Task: estimate the DFT (PBEsol) result for W3Fe5 (P4/mmm, tetragonal) (at a pressure of 1.5 GPa) (remark: without LO-TO splitting).
Answer: top zone-centre optical mode 279 1/cm

Task: estimate the DFT (PBEsol) result for Pt3Au2 (P-3m1, trigonal) (remark: without LO-TO splitting).
Answer: top zone-centre optical mode 165 1/cm

Q: What does DFT (r2SCAN) give for CuBSSe (I212121, orthorhombic) (remark: without LO-TO splitting)?
A: The top zone-centre optical mode is 632 1/cm.

Q: What does hybrid DFT (HSE06) give for SbAl3As4 (P3m1) (remark: without LO-TO splitting)?
A: The top zone-centre optical mode is 368 1/cm.

Q: What does DFT (r2SCAN) give for KY2NbO6 (C2/m, monoclinic) (remark: without LO-TO splitting)?
A: The top zone-centre optical mode is 800 1/cm.

Q: What does DFT (PBEsol) give for Ti3C2N (P-3m1, trigonal) (remark: without LO-TO splitting)?
A: The top zone-centre optical mode is 697 1/cm.

Q: What does MACE-MPA-0 (machine-learned potential) give for Nb3Rh (Pm-3n) (+2% biaxial strain in the (111) plane, other dimensions held) (remark: without LO-TO splitting)?
A: The top zone-centre optical mode is 224 1/cm.

Q: What does DFT (PBEsol) give for SrLa3Zn2 (P4/mmm, tetragonal) (remark: without LO-TO splitting)?
A: The top zone-centre optical mode is 123 1/cm.

Task: estimate the hybrid DFT (HSE06) result for RbIF (I4/mmm, tetragonal) (in the CsIF lattice) (remark: without LO-TO splitting).
Answer: top zone-centre optical mode 233 1/cm

Task: estimate the DFT (r2SCAN) result for Ba4O3 (P-43m, cubic) (under biaxial strain of +1.2% in the (111) plane) (remark: without LO-TO splitting).
Answer: top zone-centre optical mode 323 1/cm

Q: What does MACE-MPA-0 (machine-learned potential) give for Ir2InGa (P4/mmm, tetragonal) (remark: without LO-TO splitting)?
A: The top zone-centre optical mode is 204 1/cm.

Task: estimate the DFT (r2SCAN) result for CuGePSe (R3m, rhombohedral) (remark: without LO-TO splitting).
Answer: top zone-centre optical mode 383 1/cm

Q: What does PET-OMat-S (machine-learned potential) give for Fe2CoGe (P4/mmm) (remark: without LO-TO splitting)?
A: The top zone-centre optical mode is 277 1/cm.

Q: What does DFT (PBEsol) give for wurtzite silicon carbide (-4.5% uniaxial deformation along [0001], cell otherwise fixed) (remark: without LO-TO splitting)?
A: The top zone-centre optical mode is 904 1/cm.
Measurements on unstrained SiC (3C (zinc blende), F-43m) find a highest zone-centre phonon of 797.5 cm⁻¹ (292 K, FTIR reflectance).

Task: estimate the DFT (PBEsol) result for B3N2P (I-4m2, tetragonal) (remark: without LO-TO splitting).
Answer: top zone-centre optical mode 1035 1/cm

Q: What does MACE-MPA-0 (machine-learned potential) give for Y4AgZn (P4/mmm) (remark: without LO-TO splitting)?
A: The top zone-centre optical mode is 134 1/cm.

Q: What does DFT (PBEsol) give for LaPdZnGe2 (I-4m2, tetragonal) (under biaxial strain of +1% in the (110) plane) (remark: without LO-TO splitting)?
A: The top zone-centre optical mode is 231 1/cm.

Q: What does PBEsol+D3 give for Zn2OCl2 (P-3m1) (remark: without LO-TO splitting)?
A: The top zone-centre optical mode is 402 1/cm.

Q: What does DFT (PBEsol) give for orthorhombic BaSi2 (Pnma) (-3% uniaxial strain along [010]) (remark: without LO-TO splitting)?
A: The top zone-centre optical mode is 488 1/cm.
Experimentally, BaSi2 (orthorhombic, Pnma) has a highest zone-centre phonon of 486 cm⁻¹ (film, Raman microscopy).

Task: estimate the SevenNet-l3i5 (machine-learned potential) result for TiW2C2 (Immm, orthorhombic) (remark: without LO-TO splitting).
Answer: top zone-centre optical mode 622 1/cm

Q: What does DFT (PBEsol) give for SnPb3S3Se (R3m, rhombohedral) (remark: without LO-TO splitting)?
A: The top zone-centre optical mode is 228 1/cm.

Q: What does DFT-LDA give for NbPt (P4/mmm, tetragonal) (remark: without LO-TO splitting)?
A: The top zone-centre optical mode is 197 1/cm.

Q: What does PET-MAD-S 1.6 (machine-learned potential) give for Sr2PtPd3 (R-3m, rhombohedral) (under biaxial strain of +0.8% in the (10-10) plane) (remark: without LO-TO splitting)?
A: The top zone-centre optical mode is 207 1/cm.

Q: What does DFT-LDA give for InSiS3 (P-31m, trigonal) (under biaxial strain of -0.5% in the (0001) plane) (remark: without LO-TO splitting)?
A: The top zone-centre optical mode is 574 1/cm.